Task: estimate the LDA result for neutral V_Mn in tetragonal MnCuAs (calculated in a cell of 24 atoms).
Answer: average DOS within approximately ±0.4 eV of the Fermi level 0.403 states/eV per atom, near-E_F spin polarization -6.42 %, total magnetization of the cell 4.417 μ_B and maximum spin magnetic moment on a single atom 3.320 μ_B

Task: estimate the LDA result for rhombohedral ordered In0.75Al0.25P0.25As0.75 (R3m, no. 160).
Answer: unit cell dimension a 4.162 Å and unit-cell edge length c 40.79 Å

Task: estimate the PBE result for rhombohedral CrCuAsBr (R3m, no. 160).
Answer: lowest ω_opt(Γ) (< 0 if imaginary) 25.37 1/cm

Task: estimate the PBE result for the (001) surface of Ge (P43212) (7.2 Å film, hydrogen-capped).
Answer: VBM depth below vacuum 5.19 eV

Q: What does PBE give for a (100)-oriented rutile MoO2 surface (P4_2/mnm, no. 136) (film thickness 4.7 Å)?
A: The mean nearest-neighbour distance is 1.911 Å, the height difference between the highest and lowest nuclei in the film is 4.309 Å and the smallest interatomic separation is 1.904 Å.

Q: What does PBEsol give for a (001)-oriented orthorhombic MnLaSi2 surface (Cmcm, no. 63) (film thickness 6.0 Å)?
A: The work function is 3.62 eV.

Q: What does SevenNet-0 (machine-learned potential) give for YSc4Al2N7 (Cm)?
A: The formation energy is -1.62 eV atom⁻¹.

Task: estimate the HSE06 result for the (100) surface of Si3GeSn2 (Imm2) (4.2 Å film, hydrogen-capped).
Answer: CBM depth below vacuum 3.19 eV

Task: estimate the PBEsol result for Y3ScIn4Al4N12 (P3m1).
Answer: unit cell dimension a 6.414 Å and unit-cell edge length c 7.741 Å

Q: What does PBE give for trigonal ordered In0.25Ga0.75As0.5Sb0.5 (P3m1, no. 156)?
A: The ρ is 5.241 g/cm³, the mean nearest-neighbour distance is 2.600 Å, the unit cell dimension a is 4.292 Å, the unit-cell edge length c is 14.25 Å, the Ga–neighbour distance averaged over the 4 closest atoms is 2.616 Å and the In–neighbour distance averaged over the 4 closest atoms is 2.741 Å.

Q: What does PBE give for neutral P_i in rhombohedral ordered Ga0.75Al0.25P0.5As0.5 (R3m, no. 160) (calculated in a cell of 32 atoms) (remark: doubtful: the moment doesn't fit the electron count, so bands are partly filled on this k-mesh)?
A: The total magnetization of the cell is 0.633 μ_B and the maximum spin magnetic moment on a single atom is 0.146 μ_B.

Q: What does PBE give for a (11-20)-oriented trigonal Si2CGe surface (P3m1, no. 156) (film thickness 3.5 Å)?
A: The VBM depth below vacuum is 4.54 eV.

Q: What does r²SCAN+rVV10 give for an ultrathin sheet of orthorhombic SnO (Pmn2_1, no. 31) (number of layers: 1)?
A: The cleavage energy is 0.36 J/m^2.

Q: What does PBEsol give for a (010)-oriented orthorhombic PbMgS2 surface (Pmmn, no. 59) (film thickness 8.5 Å)?
A: The VBM depth below vacuum is 4.51 eV.

Q: What does rev-vdW-DF2 give for rhombohedral InSbSeTe2 (R3m, no. 160)?
A: The unit cell dimension a is 4.222 Å, the unit-cell edge length c is 29.29 Å, the ρ is 6.289 g/cm³, the mean nearest-neighbour distance is 2.949 Å and the average layer spacing d_avg is 9.763 Å.

Task: estimate the PBEsol+D3 result for an ultrathin sheet of Bi3SbTe6.
Answer: VBM depth below vacuum 5.33 eV

Task: estimate the PBE+D3 result for a sheet of BiSbSeTe2 (P2/m) (2 layers).
Answer: CBM depth below vacuum 4.45 eV

Q: What does HSE06@PBE give for rock-salt CsCl (Fm-3m, no. 225)?
A: The theoretical largest energy gap near the Fermi level is 6.169 eV and the theoretical highest occupied to lowest unoccupied eigenvalue gap is 6.169 eV.
Experimentally, CsCl (Pm-3m) has a band gap of 8.3 eV.

Task: estimate the SevenNet-l3i5 (machine-learned potential) result for tetragonal BiGaSr3Ba3O2 (P-4m2, no. 115) (remark: doubtful: the cell and its end members may not have kept one structure).
Answer: enthalpy of mixing ΔH_mix from the P4/mmm end members Ba6GaBiO2 and Sr6GaBiO2 21.31 meV atom⁻¹

Q: What does revPBE give for a (10-10) film of Ni (about 9 Å thick, with Au for the outermost Ni)?
A: The magnetic moment per atom is 0.47 Bohr magnetons per atom.

Task: estimate the r2SCAN result for a (11-20)-oriented rhombohedral CuCoTi2Sb2 surface (R3m, no. 160) (film thickness 8.4 Å).
Answer: work function 4.45 eV

Q: What does LAK give for a (110)-oriented tetragonal TaAlO4 surface (I4_1md, no. 109) (film thickness 4.6 Å)?
A: The VBM depth below vacuum is 8.39 eV.

Q: What does PBE+D3(BJ) give for neutral Se_S in hexagonal ordered WS0.5Se1.5 (P-6m2, no. 187) (36-atom supercell, referenced to the pure elements)?
A: The E_form is 0.54 eV.

Task: estimate the PBEsol result for neutral N_i in monoclinic AlSc3YN5 (Cm, no. 8) (calculated in a cell of 30 atoms) (remark: doubtful).
Answer: total magnetization of the cell 0.262 μ_B and maximum spin magnetic moment on a single atom 0.046 μ_B